Experiment gives CsCdCl3 (P63/mmc) an optical gap of 4.75 eV (optical absorption). When cubic CsCdCl3 [Pm-3m] is calculated with LDA, the calculated band gap is 1.6 eV.
When tetragonal HfTa$_{2}$WO$_{10}$ [P4mm] (strained +1.8% in shear between [110] and [001]) is calculated with HSE06, the lowest optical phonon at the zone centre (negative if imaginary) is 50.75 cm⁻¹.
We ran PBEsol on monoclinic GaAlSb$_{2}$ [C2/m] and found that its volume is 29 Å³/atom.
We ran r²SCAN on rhombohedral SrGa$_{2}$P$_{2}$ [R$\bar{3}$m] and found that its volume is 22 Å³/atom.
When rhombohedral V$_{2}$AuC [R$\bar{3}$m] is calculated with mBEEF, the density of states within about 0.2 eV of the Fermi level is 0.630 states/eV per atom and the mean Fermi velocity is 3.348 10⁵ m/s.
We ran r²SCAN on tetragonal Zr$_{2}$PdZn$_{3}$In$_{2}$ [P$\bar{4}$m2] and found that its density is 8.283 g/cm³, its mean distance to the nearest neighbour is 2.831 Å, its lattice constant a is 4.673 Å, its lattice constant c is 6.560 Å and its mean distance from the Zn site to its 8 nearest neighbours is 2.857 Å.
As measured, HgCl2 (Pnma) has a density of 5.44 g/cm³. We ran r²SCAN+rVV10 on HgCl2 [P3m1] and found that its density is 5.926 g/cm³, its mean distance to the nearest neighbour is 2.684 Å, its lattice constant a is 3.900 Å, its lattice constant c is 17.33 Å and its mean distance from the Cl site to its 3 nearest neighbours is 2.684 Å.
In the lab, ZrTiO4 (alloy, Pbcn) shows a band gap of 3.65 eV (diffuse reflectance at room temperature). When tetragonal ZrTiO$_{4}$ [I$\bar{4}$m2] is calculated with HSE06, the calculated smallest direct gap is 4.062 eV.
When tetragonal BiSbOS$_{2}$ [P4/nmm] ((001)-plane biaxial strain: +1.5%) is calculated with rVV10, the energy relative to the unstrained cell is 5.134 meV/atom and the mean in-plane stress, positive in tension is 2.447 GPa.
When SrNi2As2 [I4/mmm] (+3% biaxial strain in the (100) plane) is calculated with PBEsol, the density of states within about 0.2 eV of the Fermi level is 0.612 states/eV per atom, the energy relative to the unstrained cell is 14.54 meV/atom and the mean in-plane stress, positive in tension is 4.049 GPa.
When cubic WMn$_{2}$Ga [Fm$\bar{3}$m] is calculated with r²SCAN, the lattice constant a is 6.097 Å, the density is 10.65 g/cm³ and the mean distance to the nearest neighbour is 2.640 Å.
We ran r²SCAN+D3(BJ) on trigonal HfZr$_{4}$S$_{3}$Se$_{7}$ [P3m1] (+3% axial strain in the [11$\bar{2}$0] direction) and found that its energy relative to the unstrained cell is 7.806 meV/atom and its uniaxial stress, positive in tension is 3.314 GPa.
When rhombohedral In$_{3}$Al$_{2}$N$_{4}$Sb [R3m] is calculated with PET-MAD-S 1.6 (machine-learned potential), the lowest optical phonon at the zone centre (negative if imaginary) is 24.45 cm⁻¹.
We ran r²SCAN on TiCu4 [I4/m] (remark: without LO-TO splitting) and found that its highest zone-center phonon frequency is 277 cm-1.
When monoclinic TiVGe$_{2}$Si$_{2}$ [C2] is calculated with r²SCAN, the phonon-limited resistivity at 300 K is 18 μΩ cm.
When La2Fe2Al2C [C2/m] (-0.8% biaxial strain in the (001) plane) is calculated with LDA, the volume is 18 Å³/atom.